With HSE06, we obtain for ordered InP$_{0.5}$As$_{0.5}$ in R3m a calculated minimum direct energy gap of 0.595 eV.
Calculations on ZnSe with GW (G0W0 from PBE) yield a calculated minimum direct energy gap of 2.136 eV. When it is measured, the band gap is 2.7 eV (bulk).
With r2SCAN, we obtain for NbPO5 in P4/nmm (-2% biaxial strain in the (001) plane) a calculated minimum direct energy gap of 4.126 eV.
Calculations on ordered In$_{0.25}$Al$_{0.5}$Ga$_{0.25}$P$_{0.25}$As$_{0.75}$ in Pm (biaxial ε$_∥$ = +1.5%, (001) plane) with HSE06@PBE yield a calculated minimum direct energy gap of 1.717 eV.
With GW (G0W0 from LDA), we obtain for zinc blende BN (under uniaxial strain of -1.5% in the [111] direction) a calculated minimum direct energy gap of 10.94 eV. In experiments on BN (hexagonal (layered), P63/mmc), the smallest direct gap is 6.42 eV (film, 300 K, photocurrent excitation spectroscopy).
Calculations on Sn2GeSiO8 in Cmmm (-2.4% uniaxial strain along [001]) with HSE06@PBE yield a calculated minimum direct energy gap of 3.440 eV.
With PBE, we obtain for ordered Hf$_{0.75}$Zr$_{0.25}$O$_2$ in P$\bar{4}$m2 (biaxial ε$_∥$ = -2%, (001) plane) a calculated minimum direct energy gap of 4.463 eV.
Calculations on α-CdSO4 (biaxial ε_∥ = +3%, (001) plane) with PBE yield a calculated minimum direct energy gap of 2.943 eV.
Calculations on Li$_2$SrSnS$_4$ in I$\bar{4}$2m with PBE yield a calculated minimum direct energy gap of 2.504 eV. Measurements on Li2SrSnS4 (I-42m) find a band gap of 3.1 eV (tetragonal).
With GFN1-xTB (tight binding), we obtain for ordered WS$_{0.25}$Se$_{1.5}$Te$_{0.25}$ in Cm (biaxial ε$_∥$ = -2.25%, (100) plane) a calculated minimum direct energy gap of 1.238 eV.
Calculations on ordered MoS$_{0.75}$Te$_{1.25}$ in Cm (under uniaxial strain of -2.25% in the [100] direction) with r²SCAN+rVV10 yield a calculated minimum direct energy gap of 0.319 eV.
With HSE06+D3(BJ), we obtain for ordered Rb$_{0.5}$Na$_{0.5}$PbCl$_3$ in P4/mmm (pressure: 6 GPa) a calculated minimum direct energy gap of 2.819 eV.